Cd3Au2 (space group P-3m1) by r2SCAN => V/N 21.2 Å³/atom
(104)-oriented In3CuMg4 surface (space group P4/mmm) by r2SCAN => work function φ 3.86 eV
Be2ZnTe3 (space group Cc) by derived from AMSET without the carriers' screening of phonons (r2SCAN's bands fitted to HSE06's, with spin-orbit coupling), and from the phonons' Boltzmann equation (r2SCAN+rVV10) => peak p-type ZT at 600 K with the lattice thermal conductivity scaled from 300 K 0.104
rutile germanium dioxide, start: r²SCAN by G0W0@r2SCAN => minimum over k of Ec(k) − Ev(k) in r2SCAN-based G0W0 4.40 eV, ΔEg (direct minus fundamental, G0W0 from r²SCAN) 0.00 eV; vs expt.: band gap = 4.68 eV (rutile, 10 K, optical absorption)